SiO2 (space group P41212) (at 4 GPa) was studied in DFT-r2SCAN, where its volume equals 12.1 Å³ per atom. In the lab, SiO2 (P41212) at ambient pressure shows a volume of 14.11 Å³/atom (10 K, diffraction). Within WC, InCrO3 (space group No. 161) is found to have a magnetic moment of 0.60 μB per atom. cubic GeS (space group No. 225) was studied in DFT-r2SCAN, where its density equals 4.445 g/cm³, its mean distance to the nearest neighbour equals 2.694 Å, its lattice constant a equals 5.388 Å and its mean distance from the S site to its 6 nearest neighbours equals 2.694 Å. As measured, GeS (amorphous) has a density of 3.31 g/cm³ (freshly precipitated powder). Ti8Si5Ge3 (space group No. 10) (+4.5% equibiaxial strain in (001)) was studied in PET-MAD-S 1.6 (machine-learned potential), where its volume equals 15.7 Å³ per atom. α-Ga4GeO8 (space group No. 12) was studied in DFT-HSE06, where its theoretical band gap equals 4.18 eV. olivine-type LiCoPO4 was studied in rev-vdW-DF2, where its magnetic moment equals 0.43 μB per atom. Measurements on it find a saturation moment per atom of 0.5143 μB (olivine, orthorhombic, along b, pulsed-field magnetization). Within DFT-PBE, a two-dimensional structure of W2Se3Te (uniaxially strained in-plane by +2.25%, normal to a shortest lattice vector, remaining dimensions unchanged) (remark: doubtful: the k-points may have missed a band edge, or a crossing of bands) is found to have a hole mass (harmonic mean over directions) of 0.439 m_e. Within DFT-PBEsol, SnGeTe2 (space group P4/mmm) (remark: doubtful) is found to have a shear modulus (Hill average) of 35.64 GPa, a Young's modulus (Hill average) of 86.85 GPa, an elastic constant C11 of 96.27 GPa, an elastic constant C12 of 59.97 GPa, an elastic constant C13 of -0.56 GPa and an elastic constant C33 of 152.7 GPa.